Calculated properties

vdW-DF3-opt1 gives Ca2FInO3 (P4/nmm) a volume of 14.4 A^3/atom.

EAM (force field) predicts that A15 W ([110] axis strained uniaxially by +0.5%) (remark: without LO-TO splitting) has a highest Γ-point phonon frequency of 193 1/cm.

GGA-PBEsol gives the Ba-Au-Cu-Zn compound BaAuCuZn (R3m) a formation energy of -0.33 eV/atom.

In experiments on Ta2C (P-3m1), the volume is 13.77 Å³/atom (293 K, diffraction). r2SCAN+D3(BJ)+SOC gives Ta2C (tantalum carbide) (Pnnm) a volume of 13.6 A^3/atom.

rVV10 predicts that Hf2S3Se5Ti2 (P1) has a bulk modulus B0 of 37 GPa.

r2SCAN+rVV10 gives Ba4SiSnTe8 (Pm) a formation energy of -1.27 eV/atom.

In experiments on unstrained CaO2 (I4/mmm), the density is 3.23 g/cm³. HSE predicts that CaO2 (calcium oxide) (Cmcm) ((001)-plane biaxial strain: +1.5%) has a lattice parameter a of 4.676 Å, a unit-cell edge length b of 8.253 Å, a lattice constant c of 4.554 Å, a density of 2.724 g/cm³, an average distance from each atom to its closest neighbor of 1.792 Å and a shortest bond length from Ca to its first coordination sphere of 2.401 Å.

PET-OMAD-S (machine-learned potential) predicts that LaNRh2Si2 (I4/mmm) ((100)-plane biaxial strain: +4.5%) has a volume of 16.1 A^3/atom.

HSE12 gives the Sr-Mg-Al compound SrMgAl3 (I-4m2) a DOS near EF (about ±0.2 eV) of 0.212 states/eV per atom, a Voigt–Reuss–Hill shear modulus of 40.50 GPa, a polycrystalline Young's modulus (Hill) of 96.29 GPa, an elastic stiffness constant C11 of 88.10 GPa, an elastic stiffness constant C12 of 32.92 GPa and an elastic stiffness constant C13 of 27.40 GPa.

LAK gives ordered HfSi0.5Ge0.5 (Amm2) a formation energy of -0.64 eV/atom.

HSE predicts that Ni2AuPb (P4/mmm) has a calculated energy gap of 0.00 eV.

rev-vdW-DF2 predicts that SiTe (Cmc21) ((010)-plane biaxial strain: -2%) has a strain energy per atom of 6.314 meV atom⁻¹ and an average in-plane normal stress (+ tensile, − compressive) of -1.838 GPa.

Measurements on La2O3 (P-3m1) find a formation enthalpy of -1790 kJ/mol (298 K). HSE gives La2O3 (lanthanum oxide) (R-3) (remark: doubtful: it includes the strain energy of another functional's geometry) a formation energy of -3.50 eV/atom.

rVV10 predicts that Mo2NbSe2Te4 (P-6m2) has a DOS near EF (about ±0.2 eV) of 0.536 states/eV per atom.

HSE predicts that Mg2LaAs2 (magnesium lanthanum arsenide) (P-3m1) (remark: without LO-TO splitting) has a highest Γ-point phonon frequency of 275 1/cm.

Experiment gives GaSe (P63/mmc) a volume of 24.24 Å³/atom (diffraction). r2SCAN+D3(BJ) predicts that gamma′-GaSe (R-3m) has a volume of 24.6 A^3/atom.